{"compound": "2H-SnS2", "space_group": "P-3m1", "method": "rev-vdW-DF2", "frequency of the lowest Γ-point optical mode (negative values denote imaginary frequencies) [cm-1]": 194.2, "mean κ_lat (T = 300 K) [W/(m·K)]": 9.502, "in-plane (⊥ c) lattice thermal conductivity at 300 K [W/(m·K)]": 13.18, "lattice thermal conductivity (κxx + κyy + κzz)/3 at 300 K with one isotope per element [W/(m·K)]": 9.688, "measured": "SnS2 (P-3m1): thermal conductivity = 3.45 W/(m K) (nanostructure, 16 nm, in the basal plane, 295 K, microfabricated thermoelectric measurement platform)"}
{"compound": "orthorhombic ordered Ta0.5Nb0.5Si0.5Ge0.5", "space_group": "No. 25", "method": "AM05", "atomic volume [A^3/atom]": 16.0}
{"compound": "monoclinic MgPb2SnSe4", "space_group": "No. 10", "method": "GGA-PBEsol", "GH [GPa]": 29.14, "E_VRH [GPa]": 74.55, "ω_max(Γ) of the simulation cell [cm-1]": 183.9, "ν_VRH": 0.279, "vL (polycrystal) [km s⁻¹]": 3.688, "vt (polycrystal) [km s⁻¹]": 2.041}
{"compound": "tetragonal Ba2InO3Cl", "space_group": "No. 129", "method": "r²SCAN+rVV10", "atomic volume [A^3/atom]": 19.0}
{"compound": "monoclinic ordered Si0.75Ge0.25N", "space_group": "No. 6", "method": "HSE", "hole effective mass mh* harmonically averaged over directions [m₀]": 0.409, "mixing energy relative to SiN and GeN in the Pnnm structure [meV atom⁻¹]": 5.557}
{"compound": "PbZnSeTe", "space_group": "Cc", "method": "LDA", "theoretical minimum direct band gap [eV]": 1.176}
{"compound": "hexagonal YAgAl", "space_group": "No. 189", "system": "same cell size and shape as YCuAl", "method": "HSE", "theoretical electronic band gap [eV]": 0.00}
{"compound": "MgAs2", "space_group": "I4122", "method": "GGA-PBEsol", "hole effective mass mh* harmonically averaged over directions [m₀]": 0.243, "GH [GPa]": 16.40, "E_VRH [GPa]": 43.45, "single-crystal elastic constant C11 [GPa]": 46.50, "single-crystal elastic constant C12 [GPa]": 37.31}